Computed values

Be3MnAu3Hg (space group R3), +3% biaxial strain in the (0001) plane / DFT-PBEsol (remark: doubtful) / energy difference ΔE with respect to the unstrained lattice 13.87 meV per atom
CdNiTi (space group #189) / SevenNet-0 (machine-learned potential) (remark: doubtful: it relaxed to a cell whose proportions differ from the given one's by over 8%) / single-crystal elastic constant C11 131.2 GPa / single-crystal elastic constant C12 146.1 GPa / single-crystal elastic constant C13 113.0 GPa / single-crystal elastic constant C33 124.2 GPa / single-crystal elastic constant C44 38.42 GPa
Sn2Cu3Ni3 (space group #6) / DFT (LDA) / average DOS within approximately ±0.2 eV of the Fermi level 0.447 states/eV per atom
matlockite (PbFCl), -1.5% biaxial strain in the (001) plane / DFT-PBEsol / energy difference ΔE with respect to the unstrained lattice 2.464 meV per atom / average of the two in-plane principal stresses (tension taken as positive) -1.226 GPa
LuNi4Sn (space group F-43m) / CHGNet 0.3.0 (machine-learned potential) / mean atomic volume 14.2 A^3/atom; vs expt.: volume = 14.18 Å³/atom (diffraction)
Bi2ScAlO6 (space group R3) / MACE-MPA-0 (machine-learned potential) / lowest zone-centre optic mode frequency (negative when imaginary) 70.48 cm⁻¹
rock-salt AgBr (space group #225), +0.5% biaxial strain in the (111) plane / PET-MAD-S 1.6+D3(BJ) (machine-learned potential) / mean atomic volume 23.8 A^3/atom; vs expt.: unstrained AgBr (Fm-3m): volume = 24.04 Å³/atom (diffraction)
Si4C3Ge (space group Cm) / DFT-PBEsol / lattice constant a 10.99 Å / b-axis lattice constant 3.170 Å / c 5.797 Å / calculated density 3.684 g/cm³ / mean nearest-neighbour (NN) spacing 1.948 Å / conventional-cell β 99.44 deg
Sc2Se2Te, nanosheet / rSCAN / average electron effective mass 0.66 m0
rock-salt NaI, at 1 GPa / GW (G0W0@PBE) / theoretical energy band gap 5.71 eV; vs expt.: NaI (Fm-3m) at ambient pressure: band gap = 5.8 eV
C (space group #206), +1.2% biaxial strain in the (110) plane / DFT (r2SCAN) / mean atomic volume 5.7 A^3/atom; vs expt.: unstrained C (Fd-3m): volume = 5.67 Å³/atom (303 K, diffraction)
AlZn3Na (space group #191), on the lattice of NaPt3Al / DFT-PBE (remark: doubtful) / average DOS within approximately ±0.2 eV of the Fermi level 0.334 states/eV per atom
Re7Ta3 (space group #156) / DFT (r2SCAN) / average DOS within approximately ±0.2 eV of the Fermi level 0.842 states/eV per atom
ordered Zr0.25Ti0.75Se2 (space group #21) / DFT (r2SCAN) / calculated density 4.984 g/cm³ / mean nearest-neighbour (NN) spacing 2.543 Å / lattice constant a 7.288 Å / b-axis lattice constant 10.86 Å / c 7.294 Å / ⟨d_NN⟩ (Se site, 3-fold coordination) 2.575 Å
KAg3Se2 (space group C2/m), +0.8% biaxial strain in the (010) plane / DFT-PBEsol / lattice constant a 16.41 Å / b-axis lattice constant 4.273 Å / c 8.787 Å / calculated density 6.181 g/cm³ / mean nearest-neighbour (NN) spacing 2.731 Å / minimum first-shell distance around Se 2.585 Å; vs expt.: KAg3Se2 (C2/m): a = 16.61, b = 4.384, c = 8.759 Å (crystal structure determination, on the paper's own axes)
GeSe, nanosheet, +3% biaxial strain in its plane / DFT-PBEsol / ionization potential 4.78 eV
β-Co / DFT-PBEsol / B_0 242 GPa; vs expt.: bulk modulus = 187 GPa (fcc)
TlZnGd (space group #194) / PBEsol+U (remark: doubtful) / average DOS within approximately ±0.2 eV of the Fermi level 0.467 states/eV per atom / electron spin polarization in an energy window around E_F -16.31 %
Fe5Co4Ni (space group R-3m) / EAM (force field) / B_0 176 GPa
VLi2NaO4 (space group #31) / DFT (r2SCAN) / maximum local spin moment 0.000 Bohr magnetons
Nb5ZrN6 (space group #155), at 1.5 GPa / PET-OMat-S (machine-learned potential) / mean atomic volume 11.1 A^3/atom
AlBiO3 (space group #160), +1% biaxial strain in the (0001) plane / DFT (LDA) / mean atomic volume 10.8 A^3/atom
ordered W0.5Mo0.5 (space group #40), +2.4% uniaxial strain along [010], other dimensions held / DFT (r2SCAN) / theoretical energy band gap 0.00 eV
Zn2SSe (space group P3m1) / DFT (r2SCAN) / mean atomic volume 21.1 A^3/atom